DFT results

Task: estimate the PBEsol result for KBaFe₄As₄ in C2/m.
Answer: magnetic moment 0.17 Bohr magnetons per atom

Task: estimate the WC result for simple cubic elemental tin (remark: doubtful).
Answer: mean density of states in a window of roughly ±0.2 eV centred on E_F 0.584 states/eV per atom

Task: estimate the LDA result for CuPt-ordered InAlP₂ in R3m.
Answer: calculated energy gap 1.23 eV
As measured, In0.5Al0.5P (zincblende random alloy, F-43m) has a smallest direct gap of 2.6 eV (film, low-temperature optical absorption).

Q: What does PET-MAD-S 1.6 (machine-learned potential) give for Al₄As₃Sb in Pmm2 (-1.6% biaxial strain in the (100) plane)?
A: The cell volume per atom is 23.9 Å³ per atom.

Task: estimate the PET-OMat-S (machine-learned potential) result for Fe₃CoPdNi₇ in Pmm2.
Answer: bulk modulus K 131 GPa

Task: estimate the PET-OMat-S (machine-learned potential) result for WMoAl₁₀ in P312.
Answer: Hill shear modulus 100.8 GPa, E_Hill 244.7 GPa, stiffness matrix element C11 258.4 GPa, stiffness matrix element C12 73.86 GPa, stiffness matrix element C13 81.54 GPa and stiffness matrix element C33 296.4 GPa

Q: What does PBEsol give for MnFePd₃Ni₃ in P4̄m2 (+1% biaxial strain in the (001) plane)?
A: The lattice constant a is 3.716 angstrom, the unit cell dimension c is 7.319 angstrom, the density is 9.961 g/cm3, the average nearest-neighbor distance ⟨d_NN⟩ is 2.552 angstrom, the minimum first-shell distance around Mn is 2.627 angstrom and the distance from manganese to the furthest atom in its first coordination sphere is 2.697 angstrom.

Task: estimate the LDA result for Au₂ClI in R3̄m.
Answer: ΔE_f -0.02 eV atom⁻¹

Task: estimate the GFN1-xTB (tight binding) result for GeSi₅ in Cm.
Answer: cell volume per atom 24.0 Å³ per atom

Q: What does mBJ give for LiZnPTe₄ in I4̄ (remark: doubtful)?
A: The hole effective mass (harmonic mean over directions) is 0.587 mₑ.

Q: What does r²SCAN give for BaHfSi₃O₉ in P6̄c2 (-0.8% biaxial strain in the (0001) plane)?
A: The lattice constant a is 6.709 angstrom, the unit cell dimension c is 10.08 angstrom, the density is 4.598 g/cm3, the average nearest-neighbor distance ⟨d_NN⟩ is 1.730 angstrom, the minimum first-shell distance around Ba is 2.757 angstrom and the distance from barium to the furthest atom in its first coordination sphere is 2.757 angstrom.
In experiments on unstrained BaHfSi3O9 (P-6c2), a = 6.773, c = 10.005 Å (diffraction).

Q: What does r²SCAN give for Sn2SSe in Pmn21 (+1% uniaxial strain along [001])?
A: The hole effective mass (harmonic mean over directions) is 0.258 mₑ.

Task: estimate the PBE+D3(BJ) result for Li₂AgHF₂ in P3̄m1 (-1.5% biaxial strain in the (0001) plane).
Answer: cell volume per atom 9.8 Å³ per atom

Task: estimate the PBEsol result for HfTiCSi in Pmn2₁.
Answer: distance from titanium to the furthest atom in its first coordination sphere 2.646 angstrom

Task: estimate the r²SCAN result for Ag9In2Bi in P2/m.
Answer: calculated energy gap 0.00 eV

Task: estimate the LDA result for GaSe (gallium monoselenide) in I4/mcm (+2.4% uniaxial strain along [110]).
Answer: strain energy E_s 1.968 meV/atom and longitudinal stress in uniaxial tension (+) or compression (−) 1.331 GPa

Q: What does HSE06@PBE give for In₂AlN₃ in Imm2 (-1.2% uniaxial strain along [001])?
A: The calculated energy gap is 1.61 eV.

Task: estimate the PBEsol result for hcp iridium (-1% biaxial strain in the (0001) plane).
Answer: mean density of states in a window of roughly ±0.2 eV centred on E_F 1.139 states/eV per atom, mean magnitude of the group velocity on the Fermi surface 5.708 10⁵ m/s, strain energy E_s 6.017 meV/atom and average in-plane stress (tensile positive) -6.737 GPa

Q: What does SevenNet-l3i5 (machine-learned potential) give for Sr₃Nb₂SnO₉ in P4/mmm?
A: The ΔE_f is -2.56 eV atom⁻¹.

Q: What does HSE06@PBE give for MgCdZn2O4 in Pm?
A: The calculated energy gap is 2.31 eV.

Task: estimate the PBE result for L10 NiFe in P4/mmm (-0.5% uniaxial strain along [100]).
Answer: unit cell dimension c 3.585 angstrom, density 8.435 g/cm3, average nearest-neighbor distance ⟨d_NN⟩ 2.502 angstrom, minimum first-shell distance around Ni 2.502 angstrom, distance from nickel to the furthest atom in its first coordination sphere 2.522 angstrom and mean ε_trans 0.118 %
In the lab, unstrained NiFe (tetrataenite, P4/mmm) shows a = 2.533, c = 3.582 Å (X-ray diffraction) and a density of 8.275 g/cm³ (calculated from cell).

Task: estimate the PBEsol result for spinel cadmium selenochromite.
Answer: bulk modulus K 76 GPa
Experiment gives it a bulk modulus of 81 GPa (powder, 300 K, synchrotron XRD in helium).

Task: estimate the PET-OMAD-S (machine-learned potential) result for pentlandite nonacobalt octasulfide (-2% biaxial strain in the (001) plane).
Answer: cell volume per atom 12.9 Å³ per atom
In the lab, unstrained Co9S8 (Fm-3m) shows a volume of 14.39 Å³/atom (diffraction).

Q: What does PBE give for Hf₃ZrO₈ in P4̄m2 (-1% biaxial strain in the (001) plane)?
A: The (001) out-of-plane strain is 0.450 %.

Q: What does PBEsol give for Ca6CAs2Te in P4/mmm?
A: The cell volume per atom is 30.7 Å³ per atom.

Task: estimate the revPBE result for HfN in P63mc.
Answer: cell volume per atom 15.1 Å³ per atom
When HfN (Fm-3m) is measured, the volume is 11.53 Å³/atom (diffraction).

Task: estimate the AM05 result for ZrIr₄Ga in F4̄3m.
Answer: mean density of states in a window of roughly ±0.2 eV centred on E_F 1.007 states/eV per atom

Q: What does LDA give for Cs6OCl4 in R-3c (-1% uniaxial strain along [0001])?
A: The electron band mass is 0.36 mₑ.

Task: estimate the PET-OMAD-S (machine-learned potential) result for tetragonal SrC2 in I4/mmm (+3% uniaxial strain along [110], other dimensions held) (remark: without LO-TO splitting).
Answer: top zone-centre optical mode 1855 cm^-1
Measurements on unstrained SrC2 (I4/mmm) find a highest zone-centre phonon of 1850 cm⁻¹ (powder).

Task: estimate the PBEsol result for SnSi₃ in P2₁/m (on the lattice of GeSi3) (remark: doubtful).
Answer: mean density of states in a window of roughly ±0.2 eV centred on E_F 0.177 states/eV per atom

Task: estimate the PET-OMat-S (machine-learned potential) result for Mn₃Co₃Pt₂ in P4mm (remark: not the ground state; without LO-TO splitting).
Answer: top zone-centre optical mode 252 cm^-1

Task: estimate the MS2 result for TaNbO₅ in P2/m.
Answer: cell volume per atom 12.5 Å³ per atom